Simulation summary

## ordered Na<sub>0.25</sub>Li<sub>0.75</sub>N<sub>3</sub> (C2/m)
PET-MAD-S 1.6 (machine-learned potential) results
V/N: 12 Å^3/atom

## IrMg<sub>2</sub>Zn<sub>2</sub> (C2/c)
r²SCAN results
V/N: 16 Å^3/atom

## Fe2CoPd3 (P4/mmm)
EAM (force field) results
V/N: 13 Å^3/atom

## Rh3Cu (I4/mmm)
r²SCAN results
V/N: 13 Å^3/atom

## B<sub>8</sub>Mo<sub>2</sub>ReW (Pm)
PET-MAD-S 1.6 (machine-learned potential) results
V/N: 9 Å^3/atom

## KNa<sub>2</sub>P (Pmmn)
r²SCAN+D3(BJ) results
V/N: 27 Å^3/atom

## YPt5AlGa (Fmm2)
PET-OMAD-S (machine-learned potential) results
V/N: 16 Å^3/atom

## Al<sub>10</sub>Co<sub>4</sub>IrNi<sub>3</sub>Pt<sub>2</sub> (Cm)
GGA-PBEsol results
V/N: 12 Å^3/atom

## Al<sub>4</sub>CuMo<sub>8</sub>Nb<sub>2</sub>Pt (Cm)
r²SCAN+D3(BJ) results
V/N: 15 Å^3/atom

## BCuS<sub>2</sub> (P2<sub>1</sub>)
r²SCAN results
V/N: 16 Å^3/atom

## CuMgY (P-62m)
GGA-PBEsol results
V/N: 21 Å^3/atom

## Al<sub>2</sub>As<sub>4</sub>In<sub>3</sub>P (Imm2)
SevenNet-0 (machine-learned potential) results
V/N: 26 Å^3/atom

## Pb<sub>7</sub>Pd<sub>7</sub>Sn (Pm)
r²SCAN results
V/N: 22 Å^3/atom

## MnTiF<sub>6</sub> (manganese(II) hexafluorotitanate) (Fm-3m)
GGA-PBEsol results
V/N: 15 Å^3/atom

## CaH<sub>2</sub> (calcium dihydride) (Fm-3m)
PBEsol+D3 results
V/N: 13 Å^3/atom
lab value: CaH2 (Pnma): volume = 12.23 Å³/atom (293 K, diffraction)

## Ag2CdSiSeTe3 (Cm)
PET-OMat-S+D3(BJ) (machine-learned potential) results
V/N: 29 Å^3/atom

## CdZr (P4/nmm)
r²SCAN results
V/N: 22 Å^3/atom

## MnPt<sub>2</sub>Zn<sub>8</sub> (Immm)
r²SCAN results
remark: not the ground state
V/N: 15 Å^3/atom

## AgPtSr<sub>6</sub> (R-3)
MACE-MPA-0 (machine-learned potential) results
V/N: 45 Å^3/atom

## ordered In<sub>0.6</sub>Al<sub>0.4</sub>P (Cm)
r²SCAN results
V/N: 24 Å^3/atom

## CuGa<sub>3</sub>In (P2<sub>1</sub>/m)
r²SCAN results
V/N: 18 Å^3/atom

## BiCsSn (Cmc2<sub>1</sub>)
r²SCAN results
V/N: 44 Å^3/atom

## F<sub>4</sub>Nb<sub>3</sub>O<sub>8</sub>Ta (Pmm2)
SevenNet-0 (machine-learned potential) results
V/N: 16 Å^3/atom

## ZnSnO<sub>3</sub> (zinc tin trioxide) (C2)
r²SCAN results
V/N: 17 Å^3/atom